DFT results

With PBE, we obtain for LuBiSc2O6 (R32) an average volume per atom of 13.0 A^3/atom.
Calculations on CdInGaO4 (R3m) with PBEsol yield an average volume per atom of 12.8 A^3/atom.
With PBE, we obtain for Ba$_{2}$LaTaO$_{6}$ (#148) an average volume per atom of 16.6 A^3/atom.
Calculations on KCuHgI$_{4}$ (#16) with MACE-MPA-0 (machine-learned potential) yield an average volume per atom of 47.5 A^3/atom.
With LDA, we obtain for bcc Sn (Im-3m) an average volume per atom of 25.3 A^3/atom. Experimentally, Sn (I41/amd) has a volume of 27.05 Å³/atom (diffraction).
With MACE-MPA-0 (machine-learned potential), we obtain for Ni$_{2}$CuAl$_{3}$ (#6) an average volume per atom of 12.9 A^3/atom.
Calculations on ScLuO$_{3}$ (#156) with PBEsol yield an average volume per atom of 11.5 A^3/atom.
With MACE-MPA-0 (machine-learned potential), we obtain for Li$_{6}$HgO$_{4}$ (#137) an average volume per atom of 10.5 A^3/atom.
Calculations on V$_{2}$SSe$_{2}$ (#164) with PBE+D3(BJ) yield an average volume per atom of 22.7 A^3/atom.
Calculations on NiAl3 (R-3m) (+1.5% biaxial strain in the (0001) plane) with LDA yield an average volume per atom of 13.9 A^3/atom.
With PBEsol, we obtain for GeBiSbSe$_{4}$ (#119) (at 2 GPa) an average volume per atom of 25.4 A^3/atom.
With rigid-ion Morse (force field), we obtain for MgCoGeO$_{4}$ (#74) (+0.5% biaxial strain in the (010) plane) an average volume per atom of 10.6 A^3/atom.
Calculations on Au$_{2}$CuSn$_{3}$ (#12) (-3.6% biaxial strain in the (100) plane) with PET-MAD-S 1.6 (machine-learned potential) yield an average volume per atom of 20.8 A^3/atom.
Calculations on MgZrO3 (Cm) (-3.6% biaxial strain in the (001) plane) with r2SCAN yield an average volume per atom of 11.6 A^3/atom.
With PBEsol, we obtain for rock-salt YSb (Fm-3m) an average volume per atom of 28.6 A^3/atom. In experiments on it, the volume is 29.28 Å³/atom (diffraction).
Calculations on Ti$_{8}$CN$_{3}$ (#10) (at 6 GPa) with PET-OMat-S (machine-learned potential) yield an average volume per atom of 12.3 A^3/atom.
With PET-OMat-S (machine-learned potential), we obtain for Zr$_{3}$GeO$_{8}$ (#121) (+1.6% biaxial strain in the (001) plane) an average volume per atom of 11.5 A^3/atom. In experiments on unstrained Zr3GeO8 (I-42m), the volume is 10.91 Å³/atom (diffraction).
With PBE, we obtain for PbSi$_{2}$Ge$_{3}$ (#20) an average volume per atom of 25.0 A^3/atom.
Calculations on MgHgI$_{4}$ (#115) (-1.5% biaxial strain in the (001) plane) with PBE+D3(BJ) yield an average volume per atom of 39.4 A^3/atom.
With GFN1-xTB (tight binding), we obtain for In$_{4}$GaAl$_{2}$P$_{7}$ (#160) (-1% uniaxial strain along [0001]) an average volume per atom of 24.1 A^3/atom.
With PBE+D3(BJ), we obtain for NaCl-type InTe (-1.2% biaxial strain in the (001) plane) an average volume per atom of 29.0 A^3/atom. Measurements on unstrained InTe (Fm-3m) find a volume of 29.22 Å³/atom (diffraction).
With PBE, we obtain for Sr$_{2}$RuNbO$_{6}$ (#123) an average volume per atom of 13.0 A^3/atom.
Calculations on ZrTiO4 (Pmma) (-1.5% biaxial strain in the (001) plane) with PET-MAD-S 1.6 (machine-learned potential) yield an average volume per atom of 12.7 A^3/atom.
With Stillinger-Weber (force field), we obtain for Cd6SeSTe4 (P3, No. 143) (+1.2% uniaxial strain along [1-100]) an average volume per atom of 31.4 A^3/atom.
Calculations on Ir$_{3}$CrO$_{6}$ (#65) with PBE+U yield an average volume per atom of 11.7 A^3/atom.
With PBEsol, we obtain for Al$_{6}$AsSb$_{5}$ (#6) an average volume per atom of 28.2 A^3/atom.
Calculations on LaIBr (#164) (P-3m1 order with 25% unlike pairs) with PBE+D3(BJ) yield an average volume per atom of 35.9 A^3/atom.
With r2SCAN, we obtain for AuCu$_{5}$Sn$_{4}$Bi$_{2}$ (#8) (-0.75% biaxial strain in the (001) plane) an average volume per atom of 20.1 A^3/atom.
With PET-OMat-S (machine-learned potential), we obtain for NiCuAl$_{6}$ (#187) an average volume per atom of 15.2 A^3/atom.
With MACE-MPA-0 (machine-learned potential), we obtain for Ti4CdAlC2 (P-6m2) an average volume per atom of 14.5 A^3/atom.
With GFN1-xTB (tight binding), we obtain for W$_{3}$ZrSe$_{8}$ (#25) (+0.5% uniaxial strain along [001]) an average volume per atom of 20.0 A^3/atom.
Calculations on Pb3Zr2Te7 (I4/mmm) with PBEsol yield an average volume per atom of 32.6 A^3/atom.